Calculated properties

MoWTi2Si4 (Pmm2) was studied in SevenNet-l3i5 (machine-learned potential), where its formation energy per atom equals -0.39 eV atom⁻¹.
zinc-blende MgSe (F-43m, No. 216) ([001]–[110] shear strain: +1.2%) was studied in TASK, where its calculated energy gap equals 5.05 eV. In the lab, unstrained MgSe (zinc blende, F-43m) shows a band gap of 4.05 eV (300 K).
La₃YTe₄F₄ (P2/m, No. 10) was studied in PET-MAD-S 1.6 (machine-learned potential), where its GH equals 14.56 GPa, its modulus of elasticity (Hill average) equals 40.19 GPa, its highest Γ-point phonon frequency of the simulation cell equals 398.8 cm-1, its νH equals 0.380, its polycrystalline longitudinal sound velocity equals 3.687 km s⁻¹ and its transverse elastic wave velocity in the polycrystal equals 1.622 km s⁻¹.
CdHgZn4Se2Te4 (P2) was studied in r²SCAN, where its highest Γ-point phonon frequency of the simulation cell equals 200.7 cm-1.
Within DD-r²SCANH, Zn3CdS4 (P-43m) is found to have a calculated energy gap of 3.47 eV. Measurements on Cd0.25Zn0.75S (alloy, P63mc) find a band gap of 3.2 eV (film, optical absorption).
Mn₃WB₈ (Fmmm, No. 69) was studied in MACE-MPA-0 (machine-learned potential), where its Debye temperature from elastic constants equals 747.7 K.
NbMoAl₆ (P4/mmm, No. 123) was studied in MACE-MPA-0 (machine-learned potential), where its cell volume per atom equals 15.0 Å^3/atom.
MgScHf (P4/nmm, No. 129) was studied in r²SCAN+rVV10, where its formation energy per atom equals -0.02 eV atom⁻¹.
Within HSE06, TaAu (P4/nmm, No. 129) (remark: doubtful) is found to have a density of states N(E) averaged over approximately EF ± 0.2 eV of 0.582 states/eV per atom.
ordered Sn₀.₂₅Si₀.₇₅O₂ (C2/m, No. 12) was studied in PET-OMAD-S (machine-learned potential) (remark: without LO-TO splitting), where its highest optical phonon frequency at Γ equals 866 cm-1.
Within EAM (force field), Zr₂Fe₂Al (Immm, No. 71) (-1.5% strain applied along the [100] axis) is found to have a frequency of the lowest Γ-point optical mode (negative values denote imaginary frequencies) of 65.82 cm-1.
CdHg₂SeTe₂ (I-4m2, No. 119) was studied in HSE06, where its average electron effective mass equals 0.03 m0.